Calculated properties

Within DFT (LDA), TaSe2 (P6_3/mmc, #194) (pressure: 4 GPa) is found to have a V/N of 19.5 Å³/atom. In experiments on TaSe2 (P63/mmc) at ambient pressure, the volume is 21.58 Å³/atom (diffraction).

TiHfCN (R-3m, #166) (+1% strain applied along the [11-20] axis) was studied in PET-OMAD-S (machine-learned potential), where its V/N equals 10.8 Å³/atom.

NbMo3N4 (C2/m, #12) (ε_biax = -1% in the (010) plane) was studied in PET-MAD-S 1.6 (machine-learned potential), where its V/N equals 10.1 Å³/atom.

Within PET-OMat-S+D3(BJ) (machine-learned potential), HfSnO4 (P2/c) is found to have a V/N of 12.2 Å³/atom.

Within DFT-PBE, ScTaO4 (I-4m2, #119) is found to have a V/N of 13.3 Å³/atom.

Within SevenNet-0 (machine-learned potential), alpha-quartz GeO2 is found to have a V/N of 14.3 Å³/atom. Measurements on it find a volume of 13.54 Å³/atom (298 K, diffraction).

Within MS2, ordered Hg0.5Cd0.5Se (P3m1, #156) (pressure: 4 GPa) is found to have a V/N of 27.1 Å³/atom.

LaBiS2Cl2 (R3m, #160) (pressure: 6 GPa) was studied in DFT-PBEsol, where its V/N equals 23.7 Å³/atom.

Within SevenNet-0 (machine-learned potential), MnFeNi (Cm) (+1.5% uniaxial strain along [010]) is found to have a V/N of 10.7 Å³/atom.

Mg3Se2Te (P3m1, #156) (ε_biax = -1.5% in the (0001) plane) was studied in DFT-PBEsol, where its V/N equals 27.9 Å³/atom.

ordered Sn0.875Si0.125 (P3m1, #156) (ε_biax = +1.5% in the (0001) plane) was studied in SevenNet-0 (machine-learned potential), where its V/N equals 34.7 Å³/atom.

Within rev-vdW-DF2, antifluorite Rb2Te (Fm-3m) is found to have a V/N of 51.6 Å³/atom.